DFT results

According to PET-OMat-S (machine-learned potential), Ir2Zn2B (P4/mbm) has a V/N of 14 Å^3/atom. Experiment gives Ir2Zn2B (Cmcm) a volume of 12.73 Å³/atom (diffraction).
According to r2SCAN+rVV10, MnCrIr₆ (P6̄m2, #187) has a V/N of 14 Å^3/atom.
At the PET-OMat-S (machine-learned potential) level, CoSiGe (P4/nmm, #129) shows a V/N of 14 Å^3/atom.
According to r2SCAN meta-GGA, Ag₃Cu₄ (Cm, #8) has a V/N of 14 Å^3/atom.
According to DFT (PBEsol), Ca₄CdAu₃Zn₈ (Cm, #8) has a V/N of 19 Å^3/atom.
According to HSE06 hybrid DFT, VW₇Mo₄Pd₄ (I4mm, #107) has a V/N of 15 Å^3/atom.
According to DFT (PBEsol), Zr2PdGa (P4/mmm) has a V/N of 18 Å^3/atom.
At the r2SCAN meta-GGA level, Mn₂PtNi₃ (P2/m, #10) shows a V/N of 13 Å^3/atom.
At the r2SCAN+D3(BJ) level, In2Ga4Te5Se (Cm) shows a V/N of 31 Å^3/atom.
According to r2SCAN meta-GGA, Li₂BaSiTe₄ (I4̄2m, #121) has a V/N of 32 Å^3/atom.
According to MACE-MPA-0 (machine-learned potential), BaCuSe₂ (P4/nmm, #129) has a V/N of 26 Å^3/atom.
At the PET-OMat-S (machine-learned potential) level, VMn₅Ga₄ (P4/mmm, #123) shows a V/N of 13 Å^3/atom.
According to r2SCAN+D3(BJ)-ATM, ZrTiZnGa (I-4m2) has a V/N of 17 Å^3/atom.
At the DFT (PBEsol) level, Co₄W₂SiGe₃ (Amm2, #38) shows a V/N of 13 Å^3/atom.
According to r2SCAN meta-GGA, Hf₄Fe₄Ir₂Rh₂AlIn₃ (Fmm2, #42) has a V/N of 15 Å^3/atom.
At the PET-OMat-S+D3(BJ) (machine-learned potential) level, Cd₂ZnTe₃ (Cc, #9) shows a V/N of 32 Å^3/atom.
At the HISS level, Tl3CdSb (P21/m) shows a V/N of 28 Å^3/atom.
According to HSE06 hybrid DFT, LaAu₃ (P6₃/mmc, #194) has a V/N of 23 Å^3/atom.
At the MACE-MPA-0 (machine-learned potential) level, Rb₄TeSSe₄ (Cm, #8) shows a V/N of 37 Å^3/atom.
At the DFT (PBEsol) level, PdNiTe (Pnma, #62) shows a V/N of 16 Å^3/atom.
At the MACE-MPA-0 (machine-learned potential) level, Na3Li2SbO5 (Cm) shows a V/N of 13 Å^3/atom.
According to HSE06 hybrid DFT, MgAg₂SiTe₄ (I4̄2m, #121) has a V/N of 31 Å^3/atom.
At the PET-MAD-S 1.6 (machine-learned potential) level, ScAuZnAl (F4̄3m, #216) shows a V/N of 17 Å^3/atom.
According to PET-OMAD-S+D3(BJ) (machine-learned potential), Rh8Al5Ga3 (P1) has a V/N of 13 Å^3/atom.
At the DFT (PBEsol) level, TaNb₃P₈ (P1, #1) shows a V/N of 16 Å^3/atom.
According to PET-MAD-S 1.6 (machine-learned potential), Zr₂BTe (P6₃/mmc, #194) has a V/N of 19 Å^3/atom.
According to PET-OMat-S (machine-learned potential), CrIr₂ (P6̄2m, #189) has a V/N of 14 Å^3/atom.
According to WC, LaCdInGaAl4 (P4mm) has a V/N of 22 Å^3/atom.
According to WC, Ag5Sn (C2/m) has a V/N of 18 Å^3/atom.
According to optPBE-vdW, ScPdNi4 (F-43m) has a V/N of 13 Å^3/atom.
According to r2SCAN meta-GGA, CaPtZn₂ (R3m, #160) has a V/N of 21 Å^3/atom.
According to DFT (PBEsol), Cu₂AlGaS₄ (C2, #5) (remark: doubtful: it relaxed to a cell whose proportions differ from the given one's by over 8%) has a V/N of 18 Å^3/atom.